{"compound": "SbVTe4", "space_group": "P-6m2, hexagonal", "method": "DFT-LDA", "average DOS within approximately ±0.2 eV of the Fermi level [states/eV per atom]": 0.657, "near-EF spin polarization [%]": -21.65, "max. atomic spin moment ms [Bohr magnetons]": 0.699}
{"compound": "silver diphosphide", "space_group": "P2_1/c, monoclinic", "system": "+1.5% shear deformation between [001] and [010]", "method": "SevenNet-0 (machine-learned potential)", "lowest zone-center optical phonon frequency (negative if imaginary) [cm^-1]": 42.60}
{"compound": "ordered Sc0.25In0.25Al0.5N", "space_group": "P3m1, trigonal", "method": "r2SCAN meta-GGA", "remark": "without LO-TO splitting", "top zone-centre optical mode [cm^-1]": 777}
{"compound": "In3Al3P2As4", "space_group": "Cm", "method": "DFT (PBEsol)", "distance from arsenic to the closest atom in its first coordination shell [Å]": 2.445, "distance from As to its farthest first-shell neighbor [Å]": 2.625}
{"compound": "alpha-calcium orthosilicate", "space_group": "P-3m1, trigonal", "method": "DFT (PBEsol)", "ΔHf [eV per atom]": -3.04, "experiment": "Ca2SiO4 (orthorhombic): formation enthalpy -2318 kJ/mol"}
{"compound": "CdCl2", "system": "sheet", "method": "r2SCAN meta-GGA", "valence band maximum below the vacuum level [eV]": 8.39}
{"compound": "SnSi6C7", "space_group": "R3m", "system": "at 8 GPa", "method": "DFT (PBE)", "a [Å]": 3.125, "unit cell dimension c [Å]": 53.95, "density [g/cm^3]": 4.054, "average nearest-neighbor distance ⟨dNN⟩ [Å]": 1.883, "distance from tin to the closest atom in its first coordination shell [Å]": 2.036, "distance from Sn to its farthest first-shell neighbor [Å]": 2.178}
{"compound": "C40 chromium disilicide", "system": "+2.4% uniaxial deformation along [0001], cell otherwise fixed", "method": "GW (G₀W₀@PBE)", "theoretical direct band gap [eV]": 0.761, "experiment": "unstrained CrSi2 (P6222): smallest direct gap 0.67 eV (optical absorption)"}
{"compound": "TiNiSi2", "space_group": "P4/mmm, tetragonal", "method": "PET-OMat-S (machine-learned potential)", "GH [GPa]": 51.48, "E_Hill [GPa]": 138.0, "elastic stiffness constant C11 [GPa]": 188.1, "elastic stiffness constant C12 [GPa]": 138.7, "elastic stiffness constant C13 [GPa]": 107.6, "elastic stiffness constant C33 [GPa]": 214.1}
{"compound": "CoCu", "space_group": "R-3m, rhombohedral", "method": "MEAM (force field)", "ΘD (elastic) [K]": 408.9}
{"compound": "ScYAlN3", "space_group": "I4mm, tetragonal", "method": "DFT (PBE)", "theoretical energy band gap [eV]": 0.45}
{"compound": "trigonal tellurium", "space_group": "P3_121, trigonal", "method": "PBE+D3(BJ)", "bulk elastic modulus [GPa]": 36, "experiment": "bulk modulus 23 GPa (298 K)"}
{"compound": "SnGe11", "space_group": "P3m1, trigonal", "method": "PET-OMAD-S (machine-learned potential)", "bulk elastic modulus [GPa]": 58}
{"compound": "ordered CuIn0.5Al0.5Se2", "space_group": "I-4, tetragonal", "system": "-3% uniaxial deformation along [100]", "method": "DFT (PBEsol)", "cell volume per atom [Å^3/atom]": 22.5}
{"compound": "Si7C", "space_group": "C2/m, monoclinic", "system": "(001)-plane biaxial strain: +2.25%", "method": "r2SCAN meta-GGA", "cell volume per atom [Å^3/atom]": 18.0}
{"compound": "tetragonal lithium metaborate", "system": "-0.5% uniaxial deformation along [001]", "method": "GW (G₀W₀@PBE)", "theoretical direct band gap [eV]": 9.995, "experiment": "unstrained LiBO2 (P21/c): optical gap 7.56 eV (vacuum-UV transmission cutoff)"}
{"compound": "BiAlO3", "space_group": "R3m, rhombohedral", "system": "(0001)-plane biaxial strain: -1.2%", "method": "DFT (PBEsol)", "cell volume per atom [Å^3/atom]": 10.8}
{"compound": "ordered CsCuBr2.5I0.5", "space_group": "Fmm2, orthorhombic", "system": "using the Cs2Au2Br5I cell parameters", "method": "TPSS", "theoretical direct band gap [eV]": 0.614}
{"compound": "Bi2Sb2P3Cl3", "space_group": "Cm, monoclinic", "method": "PET-OMAD-S (machine-learned potential)", "cell volume per atom [Å^3/atom]": 28.1}
{"compound": "ordered Cd0.5Zn0.5S0.5Se0.5", "space_group": "P3m1, trigonal", "method": "CHGNet 0.3.0+D3(BJ) (machine-learned potential)", "cell volume per atom [Å^3/atom]": 23.9}
{"compound": "BaPbTi2O6", "space_group": "P4/mmm", "method": "DFT (PBE)", "a [Å]": 3.993, "unit cell dimension c [Å]": 7.974, "density [g/cm^3]": 7.002, "average nearest-neighbor distance ⟨dNN⟩ [Å]": 2.154}
{"compound": "Hf3Nb2C5", "space_group": "R-3m", "system": "at 5 GPa", "method": "r2SCAN meta-GGA", "a [Å]": 3.212, "unit cell dimension c [Å]": 39.41, "density [g/cm^3]": 11.05, "average nearest-neighbor distance ⟨dNN⟩ [Å]": 2.263, "distance from carbon to the closest atom in its first coordination shell [Å]": 2.248, "distance from C to its farthest first-shell neighbor [Å]": 2.294}
{"compound": "BaAl2SnO6", "space_group": "P4/mmm, tetragonal", "method": "DFT (PBEsol)", "average DOS within approximately ±0.2 eV of the Fermi level [states/eV per atom]": 0.226}
{"compound": "Ru7Pt", "space_group": "Im-3m, cubic", "method": "DFT (PBE)", "remark": "doubtful", "average DOS within approximately ±0.2 eV of the Fermi level [states/eV per atom]": 1.619}
{"compound": "GeZnO2", "space_group": "P3m1, trigonal", "system": "using the CdZnO2 cell parameters", "method": "HSE06 hybrid DFT", "theoretical direct band gap [eV]": 2.240}
{"compound": "lead(II) zirconate", "space_group": "Amm2, orthorhombic", "method": "r2SCAN meta-GGA", "theoretical energy band gap [eV]": 3.11}
{"compound": "Cd5MgSe6", "space_group": "P-3m1", "method": "DFT (PBEsol)", "cell volume per atom [Å^3/atom]": 21.9}
{"compound": "vanadium monoboride", "space_group": "Fm-3m, cubic", "system": "-2.25% uniaxial deformation along [110]", "method": "DFT-LDA", "density [g/cm^3]": 5.548, "average nearest-neighbor distance ⟨dNN⟩ [Å]": 2.094, "distance from boron to the closest atom in its first coordination shell [Å]": 2.094, "distance from B to its farthest first-shell neighbor [Å]": 2.109, "average strain perpendicular to the loading direction [%]": 0.657, "experiment": "unstrained VB (CrB type, Cmcm): density 5.44 g/cm³ (pycnometry)"}
{"compound": "MoReS4", "space_group": "Pmma, orthorhombic", "system": "+3% uniaxial deformation along [010]", "method": "DFT (PBE)", "remark": "doubtful", "average DOS within approximately ±0.4 eV of the Fermi level [states/eV per atom]": 0.460}
{"compound": "Pt3Cd3AlAs", "space_group": "Pmm2, orthorhombic", "method": "SevenNet-0 (machine-learned potential)", "remark": "without LO-TO splitting", "top zone-centre optical mode [cm^-1]": 260}
{"compound": "ordered Sn0.5Ge0.5AlO3", "space_group": "R3, rhombohedral", "system": "(0001)-plane biaxial strain: -1.2%", "method": "MACE-MPA-0 (machine-learned potential)", "cell volume per atom [Å^3/atom]": 10.5}
{"compound": "ordered Cd0.8Hg0.2Se", "space_group": "R3m, rhombohedral", "method": "PET-OMat-S (machine-learned potential)", "GH [GPa]": 14.95, "E_Hill [GPa]": 40.27, "elastic stiffness constant C11 [GPa]": 68.56, "elastic stiffness constant C12 [GPa]": 33.62, "elastic stiffness constant C13 [GPa]": 29.26, "elastic stiffness constant C33 [GPa]": 72.31}